Computed values

* Nb3Rh in Pm-3n: PET-OMAD-S (machine-learned potential) G_VRH 73.00 GPa, Young's modulus (Voigt–Reuss–Hill average) 193.3 GPa, single-crystal elastic constant C11 320.4 GPa, single-crystal elastic constant C12 114.1 GPa, single-crystal elastic constant C44 57.76 GPa, polycrystalline Poisson's ratio ν (Hill average) 0.324
* NaAlPH in P6_3mc: AK13 average electronic part of the relative permittivity 4.299, long-wavelength index of refraction (isotropic average) 2.073, birefringence (ne − no) -0.427
* Mo2CuB2 in Immm: r²SCAN crystallographic density Dx 8.798 g/cm^3, nearest-neighbor distance averaged over all atoms 2.068 Å, a-axis lattice constant 3.188 Å, cell parameter along the b axis 4.599 Å, cell length c 7.133 Å, ⟨d⟩ from the Cu site to its 4 NNs 2.125 Å
* Mo2RuNi in Pmm2: OFR2 density of states N(E) averaged over approximately EF ± 0.2 eV 1.004 states/eV per atom, average vF 3.491 10⁵ m/s
* MoAu in P2_1/m: optB88-vdW average vF 6.015 10⁵ m/s
* SrPbO2 in Pmmn: PBEsol lowest ω_opt(Γ) (< 0 if imaginary) 23.48 cm-1, average electronic part of the relative permittivity 5.221, long-wavelength index of refraction (isotropic average) 2.285
* SiC in C2/m: GFN1-xTB (tight binding) average volume per atom 11.6 Å³/atom [observed: SiC (27-layer polytype, R3m): volume 10.34 Å³/atom (diffraction)]
* B2PSb in R3m, +1.5% uniaxial strain along [0001]: PBEsol E_strain 3.072 meV atom⁻¹, axial stress under uniaxial loading (tensile positive) 4.492 GPa